First-principles data

formula, symmetry, system, measured, functional, remark, result
Sn2CO2, -, "atomically thin sheet, ε_biax = +1.5% in plane", -, r2SCAN, -, frequency of the lowest Γ-point optical mode (negative values denote imaginary frequencies) 116.1 cm⁻¹
HgZnSSe, "R3m, rhombohedral", "(0001) biaxial strain, ε = +3%", -, PBEsol, -, εzz (z normal to the (0001) plane) -2.308 %
HfWO5, Pmn21, -, -, PW91, doubtful: it includes the strain energy of another functional's geometry, enthalpy of formation -2.77 eV atom⁻¹
MoAsI, "Pnma, orthorhombic", "(001) biaxial strain, ε = -0.5%", -, PBE+D3(BJ), -, lattice constant a 6.289 Å; unit-cell parameter b 3.397 Å; cell parameter along the c axis 12.36 Å; theoretical density 7.492 g cm⁻³; ⟨dNN⟩ 2.619 Å; shortest As–neighbor distance in the first coordination shell 2.577 Å
Sn3SSe2, "P-3m1, trigonal", keeping the Pb3SSe2 lattice, -, LDA, -, frequency of the lowest Γ-point optical mode (negative values denote imaginary frequencies) -63.61 cm⁻¹
Zn3STe2, "C222, orthorhombic", "(001) biaxial strain, ε = +1.2%", -, Stillinger-Weber (force field), -, atomic volume 25.7 Å3/atom
HfSnO4, R-3m, -, -, GW (G0W0 from PBE), -, calculated smallest direct gap 3.933 eV
In5P2As3, "Imm2, orthorhombic", "(010) biaxial strain, ε = +2%", -, GFN1-xTB (tight binding), -, atomic volume 28.0 Å3/atom
Hf4WC5, R-3m, +1% biaxial strain in the (0001) plane, -, PBE, -, mean density of states in a window of roughly ±0.2 eV centred on EF 0.199 states/eV per atom
HfZr2Se6, Immm, -, -, LDA, -, theoretical density 6.999 g cm⁻³; ⟨dNN⟩ 2.731 Å; lattice constant a 4.094 Å; unit-cell parameter b 6.589 Å; cell parameter along the c axis 14.69 Å; avg. NN distance at the Se site (4 neighbors) 2.797 Å
Ta3VSe10, "Cm, monoclinic", "+2% (001) biaxial strain, out-of-plane dimension fixed", -, MACE-MPA-0 (machine-learned potential), doubtful: it relaxed to a cell whose proportions differ from the given one's by over 8%, "elastic strain energy 4.344 meV/atom; average in-plane normal stress (+ tensile, − compressive) 1.060 GPa"
CdZn3O4, "Cm, monoclinic", keeping the MgZn3O4 lattice, "CdZn3O4 (alloy, P63mc): band gap = 2.46 eV (film, near-band-edge luminescence)", HSE06@PBE, -, calculated smallest direct gap 2.106 eV
LaRh3, "R-3m, rhombohedral", "uniaxial strain ∥ [11-20]: +2%, transverse dimensions constant", -, PET-OMat-S (machine-learned potential), -, elastic strain energy 4.693 meV/atom; uniaxial tensile stress (negative in compression) 3.998 GPa
Mg5ZnO6, "C2/m, monoclinic", uniaxial [100] strain of -2.4%, -, LDA, -, directionally averaged hole effective mass (harmonic mean) 1.742 m₀; elastic strain energy 4.833 meV/atom; uniaxial tensile stress (negative in compression) -7.262 GPa
SnGe5N8, Pm, -3.6% biaxial strain in the (001) plane, -, r2SCAN, -, "elastic strain energy 33.55 meV/atom; average in-plane normal stress (+ tensile, − compressive) -11.45 GPa"
CuAlAsCl, "R3m, rhombohedral", -, -, PBE+D3(BJ), doubtful, mean density of states in a window of roughly ±0.2 eV centred on EF 0.176 states/eV per atom; mean Fermi velocity ⟨vF⟩ 8.172 10⁵ m/s
Tl2ZnTiS4, "C2/m, monoclinic", sheared by +3% between the [100] and [010] axes, -, PBE, doubtful, effective mass of electrons 0.59 m₀
ScAlO3, "R3c, rhombohedral", -, "ScAlO3 (perovskite, Pnma): longitudinal speed of sound = 10.08 km/s (isotropic aggregate), transverse speed of sound = 5.72 km/s (isotropic aggregate)", MACE-MPA-0 (machine-learned potential), -, elastic stiffness constant C44 101.5 GPa; polycrystalline Poisson's ratio ν (Hill average) 0.260; polycrystalline longitudinal sound velocity 8.927 km s⁻¹; vt (polycrystal) 5.086 km s⁻¹; Debye temperature (elastic) 780.6 K
TiSn, P63/mmc, -, -, PBEsol, -, theoretical density 5.652 g cm⁻³; ⟨dNN⟩ 2.555 Å; lattice constant a 4.826 Å; cell parameter along the c axis 9.706 Å; avg. NN distance at the Ti site (4 neighbors) 2.614 Å
Mg2CdZn3O6, "P3m1, trigonal", "(0001) biaxial strain, ε = +1%", -, PBE, -, calculated smallest direct gap 0.555 eV
AlIn3N4, Cm, -, -, PET-MAD-S 1.6 (machine-learned potential), -, atomic volume 14.1 Å3/atom
PbHg3Se2Te2, "Cm, monoclinic", -, -, MACE-MPA-0 (machine-learned potential), -, enthalpy of formation -0.21 eV atom⁻¹
YMnSi, P4/nmm, -, -, PBEsol, -, calculated bandgap energy 0.00 eV
CrHfN2, "P4/mmm, tetragonal", -, -, MS2, -, calculated bandgap energy 0.00 eV